Computed values

Within r²SCAN+rVV10, an ultrathin sheet of PbSb2Te4 (R-3m, #166) (2 layers thick) is found to have an IP of 4.85 eV.

Within PBE, the (100) surface of SnPtTe4 (C2/m) (5.5 Å film) is found to have an IP of 4.84 eV.

Within LDA, the (001) surface of NaSb (P21/c) (11.0 Å film) is found to have an IP of 3.69 eV.

The (110) surface of zinc-blende CuCl (F-43m) (7.5 Å film) was studied in HSE06, where its IP equals 6.45 eV.

Within PBE, a RbYS2(11-20) slab (R-3m, #166) (8.2 Å slab) is found to have an IP of 4.49 eV.

Within rev-vdW-DF2, a sheet of 1T-HfSe2 (P-3m1) (3 layers) is found to have an IP of 5.64 eV.

Within PBE, a (110) slab of titanium dioxide (anatase) (4.0 Å slab) is found to have an IP of 6.02 eV. In experiments on TiO2 (anatase, I41/amd), the ionisation energy is 7.3 eV (valence band maximum relative to vacuum).

Within vdW-DF-cx, an ultrathin sheet of zirconium molybdate (ZrMo2O8) (P-3m1, #164) (3 layers thick) is found to have an IP of 8.89 eV.

A (100) slab of sodium zinc antimonide (NaZnSb) (P4/nmm, #129) (4.4 Å slab) was studied in LDA, where its IP equals 3.29 eV.

An ultrathin sheet of 4H-tin disulfide (1 layer thick) was studied in PBE+D3(BJ), where its IP equals 6.76 eV. When SnS2 (P-3m1) is measured, the ionisation energy is 6.44 eV (single crystal, 300 K, slight surface contamination, possible band bending, XPS).

An ultrathin sheet of 4H-cadmium iodide (3 layers thick) was studied in LDA, where its IP equals 6.28 eV.

An ultrathin sheet of BiSb3Te6 (Cm, #8) (2 layers thick) was studied in HSE06, where its IP equals 4.88 eV.

An ultrathin sheet of α-germanium selenide (1 layer thick) was studied in rev-vdW-DF2, where its IP equals 4.67 eV. Measurements on GeSe (orthorhombic layered, Pnma) find an ionisation energy of 5.48 eV (XPS).

Within PBEsol+D3(BJ), the (10-10) surface of wurtzite InN (P63mc) (15.3 Å film) is found to have an IP of 5.17 eV.

Within PBE, the (11-20) surface of Sn2GeSeTe2 (P3m1) (8.7 Å film) is found to have an IP of 4.71 eV.

An ultrathin sheet of InSbSeTe2 (R3m, #160) (3 layers thick) was studied in LDA (remark: doubtful), where its IP equals 5.19 eV.

A sheet of AlGa2N3 (Fmm2) (3 layers) was studied in LDA, where its IP equals 5.82 eV.

An ultrathin sheet of PbFI (biaxially strained in-plane by +1.5%) was studied in HSE06, where its IP equals 7.28 eV.

a Ga2AlPAs2(100) slab (I-4m2, #119) (4.0 Å slab) was studied in PBEsol, where its IP equals 5.44 eV.

Within RPBE, an ultrathin sheet of In2GaSb3Te9 (remark: doubtful) is found to have an IP of 4.61 eV.

Within PBE+D3, a GeSiCSn(11-20) slab (P3m1, #156) (7.4 Å slab) is found to have an IP of 4.50 eV.

Within LAK, a (001) slab of cadmium metastannate (CdSnO3) (C2/m, #12) (21.1 Å slab) is found to have an IP of 7.27 eV.

Within PBEsol, an ultrathin sheet of TaVO5 (P21/m, #11) (1 layer thick) is found to have an IP of 8.64 eV.

Within PBEsol, a (110) slab of silica (SiO2) (C2221, #20) (8.8 Å slab) is found to have an IP of 7.04 eV. Experiment gives SiO2 (amorphous) an ionisation energy of 9.4 eV.